FeB2 [P6/mmm, no. 191], +2.4% uniaxial strain along [0001] by PBE -> D(E) averaged from about 0.2 eV below to about 0.2 eV above E_F 0.810 states/eV per atom, ⟨v_F⟩ 2.760 10⁵ m/s, spin polarization near the Fermi level -58.03 %, maximum spin magnetic moment on a single atom 0.680 μ_B
Fe4Co5Ni [P4/mmm, no. 123], +1.5% uniaxial strain along [100] by EAM (force field) -> cell volume per atom 11 A^3/atom
Zn2SSe [P3m1, no. 156], +2% biaxial strain in the (0001) plane, other dimensions held by Stillinger-Weber (force field) -> strain energy 9.415 meV atom⁻¹, avg. in-plane stress (+ = tension) 3.401 GPa
InY2AlN4 [P-4m2, no. 115] by LDA (remark: doubtful: the gap is so narrow that the bands may be inverted) -> CBM effective mass 0.19 m0
InAlO3 [R32, no. 155], +1% biaxial strain in the (0001) plane by HSE06@PBE -> calculated direct band gap 4.352 eV
Ta5CN4 [R-3m, no. 166], at 3 GPa by r²SCAN -> calculated band-gap energy 0.0 eV
MgO [Fm-3m, no. 225], +1.5% uniaxial strain along [111] by B3LYP -> calculated direct band gap 6.506 eV; vs observed: unstrained MgO (Fm-3m): band gap = 7.8 eV
B6N5Sb [R32, no. 155] by LDA -> calculated band-gap energy 0.7 eV
GeSb2Se2Te2, two-dimensional crystal, +2% uniaxial strain in its plane, at right angles to a shortest lattice vector by r²SCAN -> CBM effective mass 0.18 m0
monoclinic LiYO2 by HSE06@PBE -> calculated direct band gap 5.727 eV
B2 HfCo by PBE (remark: not the ground state; doubtful) -> net magnetization 0.5 Bohr magnetons per atom
GaAlN2 [R-3m, no. 166], +2% biaxial strain in the (0001) plane by revPBE+D3 -> strain energy 13.71 meV atom⁻¹, avg. in-plane stress (+ = tension) 11.53 GPa
HoAuSn [F-43m, no. 216], +2% biaxial strain in the (001) plane by PBEsol -> D(E) averaged from about 0.2 eV below to about 0.2 eV above E_F 1.959 states/eV per atom, ⟨v_F⟩ 0.972 10⁵ m/s, spin polarization near the Fermi level -85.56 %, maximum spin magnetic moment on a single atom 3.567 μ_B, strain energy 5.933 meV atom⁻¹, avg. in-plane stress (+ = tension) 2.384 GPa
ZrS2, sheet by PBE+SOC -> calculated direct band gap 1.596 eV
EuMn2Fe2Ge2 [Pmn21, no. 31] by PBE+U -> formation energy -0.1 eV atom⁻¹
ScPb2NbO6 [Pmm2, no. 25] by r²SCAN -> formation energy -2.6 eV atom⁻¹